Computed values

Q: What does LDA give for alpha-potassium bifluoride (pressure: 16 GPa)?
A: The theoretical band gap is 8.40 eV.

Task: estimate the PET-OMAD-S (machine-learned potential) result for CdO (cadmium oxide) [Fm-3m] (remark: without LO-TO splitting).
Answer: highest phonon wavenumber at q = 0 (without LO–TO splitting) 263 1/cm
Experimentally, CdO (Fm-3m) has a highest zone-centre phonon of 262 cm⁻¹ (rocksalt, infrared measurements).

Task: estimate the HSE06@PBE result for orthorhombic silicon disulfide (+1.2% isotropic strain within the (100) plane).
Answer: theoretical smallest direct gap 4.183 eV

Task: estimate the PBE result for GaBP2 [P-4m2].
Answer: theoretical band gap 0.33 eV

Q: What does LAK give for ScAlN2 (scandium aluminum nitride) [P3m1] (-1.5% isotropic strain within the (0001) plane)?
A: The orientationally averaged effective hole mass (harmonic average) is 2.246 mₑ, the E_strain is 6.262 meV per atom and the mean in-plane stress (negative in compression) is -4.713 GPa.

Task: estimate the PBEsol result for gray tin (tin) (pressure: 2 GPa).
Answer: bulk modulus B 51 GPa
As measured, Sn (diamond cubic (alpha), Fd-3m) at ambient pressure has a bulk modulus of 43 GPa.

Task: estimate the PBEsol result for Be (beryllium) [P6_3/mmc] (uniaxial [0001] strain of -2.4%).
Answer: ρλ figure of merit for c-axis transport 21.91 10⁻¹⁶ Ω m² and uniaxial normal stress (compression negative) -9.387 GPa

Q: What does PBEsol give for B2 PdCu [Pm-3m] (+2% [110] uniaxial strain, lateral dimensions fixed) (remark: doubtful)?
A: The N(E) within ~0.2 eV of E_F is 0.717 states/eV per atom.

Q: What does PBEsol give for InAlNSb [R3m] (remark: doubtful)?
A: The mean magnitude of the group velocity on the Fermi surface is 4.226 10⁵ m/s and the ρλ figure of merit for c-axis transport is 53.88 10⁻¹⁶ Ω m².

Q: What does PBE give for intermetallic YLi5 [P6/mmm]?
A: The N(E) within ~0.2 eV of E_F is 0.837 states/eV per atom.

Q: What does PBEsol give for HfZrGeSi [P4/mmm]?
A: The lowest ω_opt(Γ) (< 0 if imaginary) is 85.99 1/cm, the phonon resistivity ρ_ph perpendicular to c at T = 300 K is 35.36 μΩ-cm, the phonon-limited electrical resistivity ρ_c at 300 K is 35.72 μΩ-cm, the e-ph coupling constant is 0.224 and the mean free path of electrons at 300 K is 11.65 nm.

Q: What does PBEsol give for CuAu-type NaBi?
A: The C33 is 51.43 GPa, the C44 is 12.71 GPa, the Poisson's ratio (Voigt–Reuss–Hill average) is 0.275, the v_L (polycrystal) is 2.819 km/s, the v_t (polycrystal) is 1.572 km/s and the θ_D from the mean sound velocity is 172.0 K.
In the lab, it shows a Debye temperature of 140 K (tetragonal, calorimetric, low-temperature heat capacity).

Q: What does PBE give for MgGeN2 (magnesium germanium nitride) [P3m1]?
A: The theoretical band gap is 0.15 eV.
As measured, MgGeN2 (Pna21) has a band gap of 4.28 eV (film, optical transmittance).

Task: estimate the PBE result for FeAg [P4/mmm].
Answer: volume per atom 15.2 A^3/atom

Q: What does AM05 give for TaW2N3 (tantalum tungsten nitride) [P-62m]?
A: The volume per atom is 10.2 A^3/atom.

Task: estimate the LDA result for ScIn2AlN4 (scandium indium aluminum nitride) [Cmmm].
Answer: volume per atom 10.9 A^3/atom